Computed values

At the PET-OMat-S (machine-learned potential) level, M-type LuTaO4 (C2/c) (-1% biaxial strain in the (100) plane) shows a volume of 11.8 Å³/atom. When unstrained LuTaO4 (P2/c) is measured, the volume is 11.92 Å³/atom (diffraction).
According to DFT-r2SCAN, monoclinic NiAlNa2O4 (P2/m) (at 4 GPa) (remark: not the ground state) has a volume of 9.3 Å³/atom.
At the PET-OMat-S (machine-learned potential) level, PuPd2Si2 (I4/mmm) shows a volume of 17.3 Å³/atom.
At the AM05 level, Y3TiO (Pm-3m) shows a volume of 21.0 Å³/atom.
According to DFT-HSE06, Au4AgSb (Cmmm) has a volume of 18.9 Å³/atom.
At the HSEsol level, D0a Ni3Mo (+2.4% biaxial strain in the (001) plane) shows a volume of 11.5 Å³/atom. In experiments on unstrained Ni3Mo (Pmmn), the volume is 11.90 Å³/atom (diffraction).
According to PET-OMAD-S+D3(BJ) (machine-learned potential), Br (Cmce) has a volume of 27.6 Å³/atom. Measurements on it find a volume of 32.99 Å³/atom (170 K, diffraction).
According to HSE06+D3(BJ), monoclinic C22H18N2O2S4 (P21/c) has a volume of 10.9 Å³/atom. When it is measured, the volume is 11.51 Å³/atom (298 K, diffraction).
At the SevenNet-l3i5 (machine-learned potential) level, cubic BiRhSe (P213) (at 3 GPa) shows a volume of 21.1 Å³/atom.
At the r²SCAN+rVV10 level, orthorhombic WMo3Te8 (Imm2) (-2.4% uniaxial strain along [100]) shows a volume of 25.4 Å³/atom.
According to rVV10, monoclinic GeF4 (germanium(IV) fluoride) (C2/c) has a volume of 14.3 Å³/atom. As measured, GeF4 (I-43m) has a volume of 16.50 Å³/atom (diffraction).
At the rVV10 level, monoclinic C14H10 (P21) (at 2 GPa) (remark: doubtful: the cell isn't fully relaxed) shows a volume of 8.5 Å³/atom. In the lab, C14H10 (P21) at ambient pressure shows a volume of 10.09 Å³/atom (diffraction).
At the PET-MAD-S 1.6 (machine-learned potential) level, tetragonal Y2SiCrO8 (I-4) (at 4 GPa) shows a volume of 11.1 Å³/atom.
According to r²SCAN+rVV10, tetragonal Al6NiIrCo4 (P4mm) (remark: doubtful) has a volume of 11.8 Å³/atom.
At the DFT-r2SCAN level, monoclinic PdLa4O7 (C2/m) (-1% uniaxial strain along [001]) shows a volume of 15.4 Å³/atom. Experimentally, unstrained PdLa4O7 (C2/m) has a volume of 15.51 Å³/atom (diffraction).
According to vdW-DF2, cubic BiSc3O (Pm-3m) has a volume of 19.6 Å³/atom.
At the DFT-PBEsol level, trigonal PbSrO2 (P-3m1) shows a volume of 16.9 Å³/atom.
At the DFT-HSE06 level, stannite Cu2HgGeS4 (I-42m) (-1% biaxial strain in the (110) plane) shows a volume of 19.9 Å³/atom. Measurements on unstrained Cu2HgGeS4 (I-42m) find a volume of 19.84 Å³/atom (diffraction).
According to EAM (force field), tetragonal PtCoFe14 (I4/mmm) has a volume of 11.6 Å³/atom.
At the rVV10 level, monoclinic C2H4N2S2 (P21/c) shows a volume of 12.1 Å³/atom.
According to OFR2, tetragonal Al6Ni4CoIr (I4mm) has a volume of 11.9 Å³/atom.
According to DFT (LDA), trigonal VZrS4 (P-3m1) has a volume of 18.1 Å³/atom.
At the PET-MAD-S 1.6 (machine-learned potential) level, MgTcF6 (R-3) (at 20 GPa) shows a volume of 9.6 Å³/atom.
According to vdW-DF3-opt2, rhombohedral WAu2Se (R-3m) has a volume of 20.0 Å³/atom.
According to DFT-PBEsol, monoclinic Al3Ta2 (C2/m) has a volume of 16.3 Å³/atom.
At the PET-MAD-S 1.6 (machine-learned potential) level, tetragonal PdPt4LiSb (P4/mmm) shows a volume of 16.5 Å³/atom.
At the optB88-vdW level, tetragonal AuNb (P4/mmm) (-1% biaxial strain in the (001) plane) shows a volume of 17.6 Å³/atom.
According to DFT-PBEsol, Cs3OsS4 (I4/mmm) has a volume of 31.5 Å³/atom.
According to HSE06+D3, ZrSn2S2Se4 (Cm) has a volume of 25.7 Å³/atom.
According to HSE12s, tetragonal InTlHf2Sc4 (P4/mmm) has a volume of 23.3 Å³/atom.
According to PET-MAD-S 1.6 (machine-learned potential), monoclinic Al3Se2S (C2/m) (Immm order) has a volume of 18.7 Å³/atom.
At the DFT-r2SCAN level, orthorhombic Pt4Ti2HfSb4 (Aem2) shows a volume of 21.8 Å³/atom.